NbAg₇ [Fm3̄m, #225] by DFT-r2SCAN (remark: doubtful: a missing or small moment may come from starting with too little spin, or none) -> density of states within about 0.2 eV of the Fermi level 1.136 states/eV per atom
WHf2SSe5 [Cm] by optB88-vdW -> density of states within about 0.2 eV of the Fermi level 0.493 states/eV per atom
CsVI6 [F-43m] by DFT-r2SCAN -> volume 44.8 Å³ per atom
C₉H₁₀P₂ [P2₁, #4] by optB88-vdW (remark: doubtful: it includes the strain energy of another functional's geometry) -> formation energy 0.07 eV per atom
Cd₂Hg₃ZnS₆ [Cm, #8], pressurized to 2 GPa by DFT-r2SCAN -> volume 24.0 Å³ per atom
InSbO2 [R-3m] by AM05 -> volume 16.0 Å³ per atom
Cu₂B₂SSe₃ [P1, #1] by DFT-PBEsol -> electron effective mass 0.43 electron masses
TlIrCrO₆ [P312, #149] by rSCAN (remark: doubtful) -> magnetic moment 0.00 μB per atom
ZrRuIr₂ [P4/mmm, #123] by DFT-HSE06 -> calculated band gap 0.00 eV
C2Cl4N3Sb [Cmcm] by DFT-r2SCAN (remark: doubtful: it includes the strain energy of another functional's geometry) -> formation energy -0.05 eV per atom
FeRuCu2O8 [I-4] by DFT-PBEsol -> formation energy -0.65 eV per atom
C2H8ClNOSi [P-1] by B3PW91 -> calculated smallest direct gap 7.101 eV
ZnHg₄Se₂Te₃ [I4̄m2, #119] by DFT (LDA) (remark: without LO-TO splitting) -> highest zone-center phonon 206 cm⁻¹
V3B2 [P4/mbm], +0.8% biaxial strain in the (001) plane by vdW-DF3-opt2 -> volume 9.8 Å³ per atom; vs lab value: unstrained V3B2 (P4/mbm): volume = 10.02 Å³/atom (diffraction)
NaMoIn₂F₆ [Fm3̄m, #225] by DFT-r2SCAN -> formation energy -2.38 eV per atom
Tl₃CdBi [P2₁/m, #11] by DFT-PBEsol -> mean distance from the Tl site to its 12 nearest neighbours 3.437 Å